Simulation summary

Compound	Symmetry	expt.	Theory	Result
monoclinic Y2O3	C2/m, #12	Y2O3 (Ia-3): band gap 5.6 eV (approximate)	DFT-HSE06	computed lowest direct bandgap 5.82 eV
Pb2(HF2)(PF6)F2	P-1	-	DFT-HSE06	computed lowest direct bandgap 6.97 eV
Zr5Bi2S13	R-3m, #166	-	DFT-HSE06	computed lowest direct bandgap 1.48 eV
Gd2EuSe4	I-42d, #122	-	DFT-PBE	computed lowest direct bandgap 0.20 eV
WMnO4	P2/c, #13	-	DFT-r2SCAN	computed lowest direct bandgap 1.89 eV
ZrLi4O4	P-43m, #215	ZrLi4O4 (monoclinic, Cc): density 3.86 g/cm³	r2SCANh	computed lowest direct bandgap 6.87 eV; theoretical density 3.31 g/cm³
HfOS	R-3m, #166	-	DFT-HSE06	computed lowest direct bandgap 3.79 eV
AlRaSiH	P3m1, #156	-	r2SCANh	computed lowest direct bandgap 1.71 eV; theoretical density 5.21 g/cm³; formation energy ΔE_cp relative to the most competing phases -57 meV atom⁻¹
KAs	P212121	-	r2SCAN+rVV10	computed lowest direct bandgap 1.00 eV
hexagonal CsNiF3	P63/mmc	-	DFT-HSE06	computed lowest direct bandgap 6.16 eV
YLiRb2F6	Fm-3m, #225	-	DFT-PBE	computed lowest direct bandgap 6.95 eV
Ra2NaIO6	P63/mmc, #194	-	DFT-r2SCAN	computed lowest direct bandgap 2.99 eV
Mo2NaRb3O8	P-3m1, #164	optical gap 4.84 eV (UV-vis-NIR diffuse reflectance edge)	DFT-HSE06	computed lowest direct bandgap 6.28 eV; theoretical density 3.75 g/cm³; formation energy ΔE_cp relative to the most competing phases -2 meV atom⁻¹
Bi2CuCs5	R-3m, #166	-	DFT-HSE06	computed lowest direct bandgap 1.34 eV
SnGaRbTe4	P4/nbm, #125	-	r2SCAN+rVV10	computed lowest direct bandgap 0.68 eV
AgCsO	I4/mmm, #139	-	DFT-HSE06	computed lowest direct bandgap 2.74 eV
PdAg2O2	Immm, #71	-	DFT-HSE06	computed lowest direct bandgap 2.24 eV
Zn2CaSb2	P-3m1, #164	band gap 0.26 eV (polycrystal, thermal gap from the Seebeck maximum)	DFT-HSE06	computed lowest direct bandgap 0.44 eV; theoretical density 5.33 g/cm³; formation energy ΔE_cp relative to the most competing phases -67 meV atom⁻¹
MgK4Te3O12	P1, #1	-	DFT-HSE06	computed lowest direct bandgap 3.13 eV
CaSnN2	R-3m	band gap 2.3 eV (UV-vis diffuse reflectance)	DFT-HSE06	computed lowest direct bandgap 2.83 eV
AgI	F-43m	band gap 2.8 eV (zincblende)	r2SCAN+rVV10	computed lowest direct bandgap 1.74 eV
FrCaBr3	Pm-3m	-	HSEsol	computed lowest direct bandgap 5.57 eV; theoretical density 4.59 g/cm³; formation energy ΔE_cp relative to the most competing phases -9 meV atom⁻¹
BaLaInO4	P21	-	DFT-HSE06	computed lowest direct bandgap 4.24 eV
Bi2K3Cl9	P321, #150	-	DFT-HSE06	computed lowest direct bandgap 4.17 eV